DFT results

formula; space group; system; functional; remark; mean atomic volume [A^3/atom]; observed
CdI2-type Se₂Zr; -; -; r²SCAN+rVV10; -; 26; -
Li2TaSbO6; R-3; -; MACE-MPA-0 (machine-learned potential); -; 11; -
Bi₂GeSb₂SnTe₈; P2, monoclinic; -; DFT-PBE; -; 35; -
LaO₃Sc; I4/mcm, tetragonal; at 5 GPa; SevenNet-0+D3(BJ) (machine-learned potential); -; 13; LaO3Sc (Pnma) at ambient pressure: volume 13.31 Å³/atom (diffraction)
vacancy-ordered double perovskite Cl₆Cs₂Pt; Fm3̄m, cubic; -; DFT-PBEsol; -; 29; volume 29.35 Å³/atom (diffraction)
N₃NbV₂; P6̄, hexagonal; +2.25% biaxial strain in the (0001) plane; DFT (LDA); -; 10; -
Zr4InAlN2; P-6m2; -; DFT-PBEsol; -; 17; -
PdPtSi₂; Pmn2₁, orthorhombic; -1% biaxial strain in the (001) plane; DFT-PBE; -; 15; -
layered Li2MnO3; C2/m; -1.5% uniaxial strain along [100]; MACE-MPA-0 (machine-learned potential); not the ground state; 9; unstrained Li2MnO3 (C2/m): volume 8.24 Å³/atom (diffraction)
Pt₃S₅Se; P3m1, trigonal; +3% biaxial strain in the (0001) plane; rev-vdW-DF2; -; 19; -
cubic KO₃Ta; -; -; PET-OMat-S (machine-learned potential); -; 13; volume 12.69 Å³/atom (298 K, diffraction)
Ag₂Pb; Fm3̄m, cubic; -; DFT-r2SCAN; -; 24; -
ordered Ga₀.₅Al₀.₅N; P3m1, trigonal; +0.5% biaxial strain in the (10-10) plane; DFT-PBEsol; -; 11; -
InBN2; R32; at 4 GPa; rev-vdW-DF2; -; 12; -
B₁₃C₂; R3̄m, rhombohedral; +1.5% biaxial strain in the (10-10) plane; MACE-MPA-0 (machine-learned potential); -; 8; -
GeSc₂Se₂Te₂; I4̄m2, tetragonal; +2% uniaxial strain along [100]; DFT-PBEsol; -; 26; -
Hg₃Se₂; P4̄2₁m, tetragonal; -; PET-MAD-S 1.6 (machine-learned potential); -; 30; -
SrCaNi4As4; C2/m; +1% uniaxial strain along [100]; SevenNet-0 (machine-learned potential); -; 17; -
OsSSn; Pmn2₁, orthorhombic; -; vdW-DF-cx; -; 18; -
ordered Si₀.₃₇₅Ge₀.₆₂₅; Pmm2, orthorhombic; -; DFT-r2SCAN; -; 22; -
FHSr; F4̄3m, cubic; +1.5% biaxial strain in the (001) plane; DFT-PBEsol; -; 16; -
Pb2MgS2Se; P-3m1; +3% biaxial strain in the (0001) plane; r²SCAN+rVV10; -; 25; -
In2TeSe; R3m; -; r²SCAN+D3(BJ); -; 33; -
Sr2Ga3Al5; P2; -2.4% uniaxial strain along [001]; PET-MAD-S 1.6 (machine-learned potential); -; 21; -